{"formula": "CsPd2Sb2", "sg": "I4/mmm", "case": "(103) slab", "xc": "r2SCAN+rVV10", "remark": "perhaps lowered by a distortion", "γ_surf [J m⁻²]": 0.43}
{"formula": "V2Mo2O11", "sg": "P2_1/m", "xc": "r2SCAN meta-GGA", "volume per atom [Å^3/atom]": 13.4}
{"formula": "Mg8Ga11Sn8As27", "sg": "I-4", "xc": "r2SCAN meta-GGA", "volumetric mass density [g/cm³]": 4.72, "decomposition energy (negative if stable) [meV atom⁻¹]": 43, "cohesive energy [eV atom⁻¹]": 3.14}
{"formula": "Ca6Bi2S9", "sg": "C2/c", "xc": "r2SCAN+rVV10", "formation energy [eV atom⁻¹]": -1.85}
{"formula": "La2O3", "sg": "Pbcn", "xc": "r2SCAN meta-GGA", "bulk modulus B [GPa]": 124, "experimental value": "La2O3 (P-3m1): bulk modulus 102 GPa (powder, high-pressure X-ray diffraction)"}
{"formula": "Pb2MgZn7Sn2O8", "sg": "P1", "case": "(001) surface", "xc": "RPBE", "remark": "relaxed again to a volume 10% larger than its try's", "RPBE-calculated hydrogen adsorption energy ΔE_H* [eV]": 0.24, "OH adsorption energy (RPBE) [eV]": 0.62, "H adsorption energy minus OH adsorption energy (RPBE) [eV]": -0.38}
{"formula": "RbNa2PO4", "sg": "I-42m", "xc": "r2SCAN meta-GGA", "bulk modulus B [GPa]": 52}
{"formula": "Ca2Mg2ZrSi3O12", "sg": "I4_1/acd", "xc": "HSE06 hybrid DFT", "calculated band gap [eV]": 4.86}
{"formula": "NdCu4P2", "sg": "R-3m", "xc": "r2SCAN meta-GGA", "formation energy [eV atom⁻¹]": -0.57}
{"formula": "Li2Ni12As7", "sg": "P-6", "xc": "r2SCAN+rVV10", "net spin moment [μB per atom]": 0.00}
{"formula": "Ni3IrPt2", "sg": "P3m1", "case": "(0001) surface", "xc": "r2SCAN meta-GGA", "γ_surf [J m⁻²]": 1.03}
{"formula": "TaVO4", "sg": "I4_1md", "xc": "r2SCAN+rVV10", "volumetric mass density [g/cm³]": 7.47, "decomposition energy (negative if stable) [meV atom⁻¹]": -35, "cohesive energy [eV atom⁻¹]": 7.10}
{"formula": "Ca3N22", "sg": "Cmmm", "xc": "r2SCAN meta-GGA", "net spin moment [μB per atom]": 0.00}
{"formula": "NaSrScZrZn6", "sg": "R3m", "xc": "r2SCAN+rVV10", "volumetric mass density [g/cm³]": 4.80, "cohesive energy [eV atom⁻¹]": 2.59, "electronic density of states at the Fermi level N(EF) [per eV per atom]": 0.579}
{"formula": "Ni2Cu2Zn3Sn", "sg": "R-3m", "case": "(01-18) slab", "xc": "r2SCAN meta-GGA", "r2SCAN E_ads(H2, molecular) [eV]": -0.13}
{"formula": "Zn7Mo16TcO56", "sg": "P1", "xc": "r2SCAN meta-GGA", "volumetric mass density [g/cm³]": 3.41, "decomposition energy (negative if stable) [meV atom⁻¹]": 81, "cohesive energy [eV atom⁻¹]": 5.26}